Computed values

## GaTe (R-3m)
a calculation of effective masses (r2SCAN on HSE06+D3's structure, without spin-orbit coupling) results
m*<sub>DOS</sub>,e: 0.52 m_0
density of states effective mass of holes m<sub>dh</sub>: 0.34 m_0
direction-averaged hole mass: 0.23 m_0
minimum interband spacing to the next-higher band over near-edge electron states: 1.46 eV
electron effective mass in the lightest direction: 0.21 m_0
m*<sub>e</sub> along the heaviest axis: 0.23 m_0
measured: GaTe (C2/m): hole mass = 0.6 m_e (single crystal, density-of-states mass from a fit to Hall data)

## InSb<sub>3</sub>Se<sub>6</sub> (P2<sub>1</sub>/m)
r2SCAN+rVV10 results
m*<sub>DOS</sub>,e: 0.44 m_0
density of states effective mass of holes m<sub>dh</sub>: 0.69 m_0
minimum interband spacing to the next-higher band over near-edge electron states: 0.14 eV
electron effective mass in the lightest direction: 0.16 m_0
m*<sub>e</sub> along the heaviest axis: 3.80 m_0
abs(E<sub>c</sub>↑ − E<sub>c</sub>↓): 0.00 eV

## BiNbO<sub>4</sub> (Pnna)
a calculation of effective masses (r2SCAN on HSE06's structure, without spin-orbit coupling) results
m*<sub>DOS</sub>,e: 4.30 m_0
density of states effective mass of holes m<sub>dh</sub>: 5.23 m_0
direction-averaged hole mass: 3.44 m_0
minimum interband spacing to the next-higher band over near-edge electron states: 0.00 eV
electron effective mass in the lightest direction: 1.09 m_0
m*<sub>e</sub> along the heaviest axis: 2.45 m_0

## Ba<sub>2</sub>TiOF<sub>6</sub> (Cc)
r2SCAN+U+rVV10, without spin-orbit coupling, at 300 K results
m*<sub>DOS</sub>,e: 13.59 m_0
density of states effective mass of holes m<sub>dh</sub>: 11.66 m_0

## Li<sub>2</sub>ZnSiSe<sub>4</sub> (I-42m)
r2SCAN+rVV10 results
m*<sub>DOS</sub>,e: 0.23 m_0
density of states effective mass of holes m<sub>dh</sub>: 3.08 m_0
minimum interband spacing to the next-higher band over near-edge electron states: 0.54 eV
electron effective mass in the lightest direction: 0.21 m_0
m*<sub>e</sub> along the heaviest axis: 0.29 m_0
abs(E<sub>c</sub>↑ − E<sub>c</sub>↓): 0.00 eV

## ilmenite CdSnO3 (R-3)
r2SCAN results
m*<sub>DOS</sub>,e: 0.21 m_0
density of states effective mass of holes m<sub>dh</sub>: 14.76 m_0
minimum interband spacing to the next-higher band over near-edge electron states: 4.47 eV
electron effective mass in the lightest direction: 0.21 m_0
m*<sub>e</sub> along the heaviest axis: 0.22 m_0
abs(E<sub>c</sub>↑ − E<sub>c</sub>↓): 0.00 eV

## ordered Mg<sub>0.5</sub>Cd<sub>0.5</sub>O (R-3m)
r2SCAN, without spin-orbit coupling, at 300 K results
m*<sub>DOS</sub>,e: 0.26 m_0
density of states effective mass of holes m<sub>dh</sub>: 10.63 m_0

## ordered Ga<sub>0.5</sub>Al<sub>0.5</sub>N (Pmc2<sub>1</sub>)
a calculation of effective masses (r2SCAN on HSE06's structure, without spin-orbit coupling) results
m*<sub>DOS</sub>,e: 0.26 m_0
density of states effective mass of holes m<sub>dh</sub>: 2.31 m_0
direction-averaged hole mass: 1.58 m_0
minimum interband spacing to the next-higher band over near-edge electron states: 2.07 eV
electron effective mass in the lightest direction: 0.26 m_0
m*<sub>e</sub> along the heaviest axis: 0.28 m_0

## rutile SnO2 (P42/mnm)
r2SCAN results
m*<sub>DOS</sub>,e: 0.22 m_0
density of states effective mass of holes m<sub>dh</sub>: 1.52 m_0
minimum interband spacing to the next-higher band over near-edge electron states: 4.90 eV
electron effective mass in the lightest direction: 0.20 m_0
m*<sub>e</sub> along the heaviest axis: 0.24 m_0
abs(E<sub>c</sub>↑ − E<sub>c</sub>↓): 0.00 eV
measured: electron mass = 0.3 m_e (density-of-states)

## Hf<sub>2</sub>(CN<sub>2</sub>)N<sub>2</sub> (P-3m1)
a calculation of effective masses (r2SCAN on HSE06's structure, without spin-orbit coupling) results
m*<sub>DOS</sub>,e: 1.79 m_0
density of states effective mass of holes m<sub>dh</sub>: 4.14 m_0
direction-averaged hole mass: 1.36 m_0
minimum interband spacing to the next-higher band over near-edge electron states: 1.18 eV
electron effective mass in the lightest direction: 0.64 m_0
m*<sub>e</sub> along the heaviest axis: 4.06 m_0

## Mg<sub>2</sub>VN<sub>3</sub> (Cmc2<sub>1</sub>)
a calculation of effective masses (r2SCAN on HSE06's structure, without spin-orbit coupling) results
m*<sub>DOS</sub>,e: 1.60 m_0
density of states effective mass of holes m<sub>dh</sub>: 3.68 m_0
direction-averaged hole mass: 1.61 m_0
minimum interband spacing to the next-higher band over near-edge electron states: 0.09 eV
electron effective mass in the lightest direction: 0.75 m_0
m*<sub>e</sub> along the heaviest axis: 3.17 m_0

## K2MgSiTe4 (I-42m)
a calculation of effective masses (r2SCAN on HSE06's structure, without spin-orbit coupling) results
m*<sub>DOS</sub>,e: 0.43 m_0
density of states effective mass of holes m<sub>dh</sub>: 1.19 m_0
direction-averaged hole mass: 1.01 m_0
minimum interband spacing to the next-higher band over near-edge electron states: 1.91 eV
electron effective mass in the lightest direction: 0.43 m_0
m*<sub>e</sub> along the heaviest axis: 0.46 m_0

## InGeTe3 (P-31m)
r2SCAN+rVV10 results
m*<sub>DOS</sub>,e: 0.49 m_0
density of states effective mass of holes m<sub>dh</sub>: 2.18 m_0
minimum interband spacing to the next-higher band over near-edge electron states: 0.06 eV
electron effective mass in the lightest direction: 0.33 m_0
m*<sub>e</sub> along the heaviest axis: 0.43 m_0
abs(E<sub>c</sub>↑ − E<sub>c</sub>↓): 0.00 eV

## Ruddlesden-Popper Ba<sub>2</sub>ZrO<sub>4</sub> (I4/mmm)
r2SCAN, without spin-orbit coupling, at 300 K results
m*<sub>DOS</sub>,e: 1.42 m_0
density of states effective mass of holes m<sub>dh</sub>: 5.50 m_0

## K<sub>2</sub>TiHF<sub>7</sub> (P2<sub>1</sub>/m)
r2SCAN+U+rVV10, without spin-orbit coupling, at 300 K results
m*<sub>DOS</sub>,e: 47.47 m_0
density of states effective mass of holes m<sub>dh</sub>: 21.02 m_0

## In2AlN3 (Cmc21)
a calculation of effective masses (r2SCAN on HSE06's structure, without spin-orbit coupling) results
m*<sub>DOS</sub>,e: 0.16 m_0
density of states effective mass of holes m<sub>dh</sub>: 2.50 m_0
direction-averaged hole mass: 1.83 m_0
minimum interband spacing to the next-higher band over near-edge electron states: 2.66 eV
electron effective mass in the lightest direction: 0.16 m_0
m*<sub>e</sub> along the heaviest axis: 0.17 m_0